| Formula | Space group | Case | expt. | Functional | Result |
|---|---|---|---|---|---|
| wurtzite AlSb | - | started as Cmc21 | AlSb (cubic, F-43m): density = 4.26 g/cm³ (298 K) | GGA-PBE | density 4.099 g/cm³; mean distance to the nearest neighbour 2.692 Å; lattice constant a 4.389 Å; lattice constant c 7.223 Å; shortest distance from Al to another atom 2.692 Å |
| cubic LiI | - | - | density = 4.06 g/cm³ (activated scintillator), a = 6 Å (rock salt, X-ray diffraction) | GGA-PBEsol | density 4.324 g/cm³; mean distance to the nearest neighbour 2.951 Å; lattice constant a 5.902 Å; mean distance from the I site to its 6 nearest neighbours 2.951 Å |
| TaHf2VC2 | Cm | - | - | GGA-PBE | density 11.71 g/cm³; mean distance to the nearest neighbour 2.155 Å; lattice constant a 10.90 Å; lattice constant b 3.200 Å; lattice constant c 5.384 Å; β of the conventional cell 112.3 ° |
| ordered In0.25Ga0.75As | No. 215 | -2.4% biaxial strain in the (001) plane | - | GGA-PBEsol | density 5.543 g/cm³; mean distance to the nearest neighbour 2.461 Å; shortest distance from As to its first shell of neighbours 2.445 Å; longest distance from As to its first shell of neighbours 2.573 Å; strain normal to the (001) plane 2.266 % |
| In | Im-3m | - | In (tetragonal, I4/mmm): density = 7.286 g/cm³ | GGA-PBEsol | density 7.372 g/cm³; mean distance to the nearest neighbour 3.227 Å; lattice constant a 3.726 Å; mean distance from the In site to its 8 nearest neighbours 3.227 Å |
| LaVGe3 | No. 194 | - | a = 6.259, c = 5.699 Å (polycrystal, powder X-ray diffraction) | GGA-PBE | density 6.934 g/cm³; mean distance to the nearest neighbour 2.670 Å; lattice constant a 6.308 Å; lattice constant c 5.666 Å; mean distance from the V site to its 6 nearest neighbours 2.546 Å |
| A15 Cr3Si | - | - | density = 6.4 g/cm³, a = 4.555 Å (A15) | GGA-PBE | density 6.652 g/cm³; mean distance to the nearest neighbour 2.323 Å; lattice constant a 4.513 Å; mean distance from the Cr site to its 14 nearest neighbours 2.622 Å |
| ordered Mg0.5Cd0.25Zn0.25O | No. 139 | - | - | GGA-PBE | density 5.497 g/cm³; mean distance to the nearest neighbour 2.168 Å; lattice constant a 4.465 Å; lattice constant c 17.60 Å |
| alpha-Ge | - | at 2.5 GPa | Ge (diamond cubic, Fd-3m) at ambient pressure: density = 5.323 g/cm³ (293 K) | GGA-PBE | density 5.222 g/cm³; mean distance to the nearest neighbour 2.466 Å; shortest distance from Ge to another atom 2.466 Å |
| La2YAlO6 | No. 6 | - | - | GGA-PBE | density 4.720 g/cm³; mean distance to the nearest neighbour 2.053 Å; lattice constant a 5.894 Å; lattice constant b 3.862 Å; lattice constant c 8.107 Å; β of the conventional cell 111.0 ° |
| Sr2ZrPbO6 | No. 225 | - | - | GGA-PBEsol | density 6.512 g/cm³; mean distance to the nearest neighbour 2.238 Å; lattice constant a 8.344 Å; mean distance from the Pb site to its 6 nearest neighbours 2.121 Å |
| LiInB2C2 | No. 44 | - | - | GGA-PBEsol | density 3.977 g/cm³; mean distance to the nearest neighbour 1.854 Å; lattice constant a 2.781 Å; lattice constant b 21.62 Å; lattice constant c 4.651 Å; mean distance from the In site to its 18 nearest neighbours 3.109 Å |
| MoCo | No. 187 | - | - | GGA-PBEsol | density 10.06 g/cm³; mean distance to the nearest neighbour 2.589 Å; lattice constant a 2.661 Å; lattice constant c 4.168 Å; mean distance from the Co site to its 12 nearest neighbours 2.625 Å |
| Ge2Sb2Te5 | No. 1 | P1 order with 50% unlike pairs | Ge2Sb2Te5 (trigonal, P-3m1): density = 6.441 g/cm³ (X-ray density) | GGA-PBE | density 5.923 g/cm³; mean distance to the nearest neighbour 2.886 Å; lattice constant a 7.495 Å; lattice constant b 7.527 Å; lattice constant c 11.45 Å |
| CdPbPSb | No. 160 | - | - | GGA-PBEsol | density 6.224 g/cm³; mean distance to the nearest neighbour 2.639 Å; lattice constant a 4.456 Å; lattice constant c 21.98 Å; mean distance from the Pb site to its 4 nearest neighbours 2.782 Å |
| IrNi3Ge4 | No. 11 | - | - | GGA-PBE | density 9.511 g/cm³; mean distance to the nearest neighbour 2.388 Å; lattice constant a 5.999 Å; lattice constant b 3.524 Å; lattice constant c 10.88 Å; β of the conventional cell 90.01 ° |
| ordered Cu3Al0.5Ga0.5 | No. 25 | - | - | GGA-PBEsol | density 8.258 g/cm³; mean distance to the nearest neighbour 2.559 Å; lattice constant a 4.175 Å; lattice constant b 5.143 Å; lattice constant c 4.476 Å; mean distance from the Al site to its 12 nearest neighbours 2.571 Å |
| ordered AlP0.5Sb0.5 | No. 160 | - | - | r²SCAN | density 3.467 g/cm³; mean distance to the nearest neighbour 2.452 Å; lattice constant a 4.113 Å; lattice constant c 20.28 Å; mean distance from the Al site to its 4 nearest neighbours 2.528 Å |
| WVSeTe3 | No. 156 | - | - | rev-vdW-DF2 | density 8.031 g/cm³; mean distance to the nearest neighbour 2.656 Å; lattice constant a 3.487 Å; lattice constant c 13.67 Å; mean distance from the W site to its 6 nearest neighbours 2.656 Å |
| NaBCl4 | No. 63 | - | - | GGA-PBEsol | density 2.013 g/cm³; mean distance to the nearest neighbour 2.024 Å; lattice constant a 8.839 Å; lattice constant b 7.137 Å; lattice constant c 9.186 Å; mean distance from the Cl site to its first shell of neighbours 1.854 Å |
| Co5CuSn2 | No. 25 | - | - | GGA-PBEsol | density 9.850 g/cm³; mean distance to the nearest neighbour 2.503 Å; lattice constant a 4.202 Å; lattice constant b 5.298 Å; lattice constant c 4.511 Å; mean distance from the Co site to its 12 nearest neighbours 2.601 Å |
| RuCoBr6 | No. 162 | - | - | PBE+D3(BJ) | density 5.139 g/cm³; mean distance to the nearest neighbour 2.425 Å; lattice constant a 6.371 Å; lattice constant c 5.878 Å; mean distance from the Co site to its 6 nearest neighbours 2.415 Å |
| HfTaC2 | No. 8 | - | Ta0.5Hf0.5C (alloy, rock salt, Fm-3m): density = 13.6 g/cm³ (X-ray diffraction) | r²SCAN | density 13.59 g/cm³; mean distance to the nearest neighbour 2.256 Å; lattice constant a 10.17 Å; lattice constant b 4.532 Å; lattice constant c 6.431 Å; β of the conventional cell 108.5 ° |
| VNbS4 | No. 187 | - | - | rVV10 | density 3.950 g/cm³; mean distance to the nearest neighbour 2.448 Å; lattice constant a 3.300 Å; lattice constant c 12.13 Å; mean distance from the V site to its 6 nearest neighbours 2.409 Å |
| CsCl-type RuSi | No. 221 | - | density = 8.5 g/cm³ (β, B2), a = 2.909 Å (CsCl type) | GGA-PBEsol | density 8.715 g/cm³; mean distance to the nearest neighbour 2.519 Å; lattice constant a 2.909 Å; mean distance from the Ru site to its 8 nearest neighbours 2.519 Å |
| HfZrS3O | No. 74 | Imm2 order with 36% unlike pairs | - | GGA-PBE | density 5.308 g/cm³; mean distance to the nearest neighbour 2.313 Å; lattice constant a 6.904 Å; lattice constant b 8.684 Å; lattice constant c 7.971 Å |
| TaSbO5 | No. 6 | - | - | GGA-PBEsol | density 6.609 g/cm³; mean distance to the nearest neighbour 1.920 Å; lattice constant a 3.862 Å; lattice constant b 3.826 Å; lattice constant c 6.738 Å; β of the conventional cell 105.0 ° |
| cubic Ba2BiTaO6 | - | +1.6% biaxial strain in the (001) plane | - | GGA-PBE | density 7.548 g/cm³; mean distance to the nearest neighbour 2.255 Å; shortest distance from Ta to its first shell of neighbours 1.992 Å; longest distance from Ta to its first shell of neighbours 2.023 Å; strain normal to the (001) plane -0.797 % |
| Ti2Sn | No. 194 | - | a = 4.65 Å (hP6) | GGA-PBE | density 6.457 g/cm³; mean distance to the nearest neighbour 2.769 Å; lattice constant a 4.752 Å; lattice constant c 5.641 Å; mean distance from the Sn site to its 11 nearest neighbours 2.943 Å |
| GeSb2S4 | No. 166 | - | - | r2SCAN+rVV10 | density 4.653 g/cm³; mean distance to the nearest neighbour 2.521 Å; lattice constant a 3.449 Å; lattice constant c 46.18 Å; shortest distance from Ge to another atom 2.420 Å |
| ordered Sn0.25Si0.75C | No. 25 | - | - | rev-vdW-DF2 | density 3.486 g/cm³; mean distance to the nearest neighbour 1.738 Å; lattice constant a 3.229 Å; lattice constant b 6.462 Å; lattice constant c 5.730 Å; mean distance from the Sn site to its 3 nearest neighbours 2.008 Å |
| Nb6SiAs | Pm-3 | - | - | GGA-PBE | density 8.144 g/cm³; mean distance to the nearest neighbour 2.621 Å; lattice constant a 5.126 Å; mean distance from the Nb site to its 14 nearest neighbours 2.978 Å |